According to DFT-HSE06, NaSrAs (F-43m) (fixed NaSrP cell) has a theoretical energy band gap of 2.21 eV. According to DFT-r2SCAN, SnSi2Ge3 (Cm) (-2% isotropic strain within the (001) plane) has a lattice parameter along the a axis of 13.17 angstrom, a length of lattice vector b of 3.971 angstrom, a c of 5.796 angstrom, a crystallographic density Dx of 4.743 g/cm3, an average distance from each atom to its closest neighbor of 2.405 angstrom and a shortest Sn–neighbor distance in the first coordination shell of 2.578 angstrom. When Mg3BN3 (P63/mmc) is measured, the volume is 12.46 Å³/atom (diffraction). At the PET-OMat-S (machine-learned potential) level, Mg3BN3 (P4/mmm) shows a mean atomic volume of 10.9 Å³/atom. According to DFT-PBEsol, K2CdBr3Cl (Cm) (remark: doubtful) has a harmonic average of the effective mass of holes over crystal directions of 1.224 m₀. At the DD-RSH-CAM level, ordered Sc0.5In0.5N (Pmmn) (at a pressure of 2 GPa) shows a theoretical energy band gap of 2.89 eV. According to SG4, KGaH2 (Cmcm) has a formation enthalpy of -0.18 eV/atom. According to DFT (LDA), Na2HgSnCl6 (R3) has a harmonic average of the effective mass of holes over crystal directions of 1.284 m₀. At the G0W0+BSE level, barium molybdate (Cmcm) (fixed SrMoO4 cell) shows a lowest direct exciton binding energy of 1.669 eV, an energy of the first bright exciton of 4.700 eV and a refractive index at 589 nm including excitonic effects of 1.897.